Calculated properties

According to WC, InAl3N3P (No. 8) has a heat of formation of -0.75 eV atom⁻¹.

According to DFT (PBEsol), LaInGa (P63/mmc) (on the lattice of LaHgGa) has a mean nearest-neighbour (NN) spacing of 2.906 Å and an average nearest-neighbor distance at the 3-coordinate In site of 2.699 Å.

According to PBEsol+DMFT, HfV4CN4 (No. 160) has a largest long-lived d-shell local moment in the paramagnetic state of 0.635 μB, a largest instantaneous d-electron local moment of 1.852 μB and a quasiparticle mass renormalisation of 1.563.

At the DFT (LDA) level, Hf2TaGe2 (No. 127) shows a density of states within about 0.2 eV of the Fermi energy of 0.402 states/eV per atom.

According to SG4, InGa4P2As3 (No. 44) (uniaxial [010] strain of -2%) has an electron effective mass of 0.05 m_0.

At the PET-OMAD-S+D3(BJ) (machine-learned potential) level, Nb3TeI7 (No. 156) (uniaxial [11-20] strain of +1.6%) shows a mean atomic volume of 28.9 Å³ per atom.

According to SevenNet-l3i5 (machine-learned potential), Ta2Zn2C (No. 166) has a lowest q = 0 optical phonon frequency ν_opt (minus sign if imaginary) of 71.03 1/cm.

According to rMS-RPBEl, Pt2Al3 (No. 164) (uniaxially strained by +2.4% along [0001], zero transverse strain) has a density of states within about 0.2 eV of the Fermi energy of 0.172 states/eV per atom, an E_strained − E_unstrained of 8.493 meV atom⁻¹ and a σ_uniaxial (tensile > 0) of 6.851 GPa.

At the DFT (r2SCAN) level, C4H8N2S4 (No. 12) (remark: doubtful: it includes the strain energy of another functional's geometry) shows a heat of formation of -0.03 eV atom⁻¹.

According to hybrid DFT (HSE06), CoNi (No. 166) has a magnetization M of 1.49 Bohr magnetons per atom. Measurements on CoNi (alloy, Fm-3m) find a saturation moment per atom of 1.235 μB (magnetic induction).

According to DFT (r2SCAN), CsSbN2 (Fd-3m) (remark: doubtful: two programs disagree under PBEsol) has an index of refraction at 589 nm of 2.513 and a 589 nm extinction coefficient of 0.349.

According to DFT (r2SCAN), Pt5LiAg2 (No. 139) ((001) biaxial strain, ε = -1.5%) has an out-of-plane strain normal to (001) of 1.763 %.

According to mBEEF, TaWS5 (No. 15) (under an applied pressure of 4.5 GPa) has a mean atomic volume of 20.4 Å³ per atom.

At the rigid-ion Morse (force field) level, Sr2Ti3O8 (No. 12) shows a lowest q = 0 optical phonon frequency ν_opt (minus sign if imaginary) of 81.51 1/cm.

According to DFT (r2SCAN), Pd3NiSn2Sb6 (No. 148) has a density of states within about 0.4 eV of the Fermi energy of 0.406 states/eV per atom.

At the PET-OMat-S+D3(BJ) (machine-learned potential) level, In3GaTe2Se2 (No. 160) ((0001) biaxial strain, ε = +1.2%) shows a mean atomic volume of 31.3 Å³ per atom.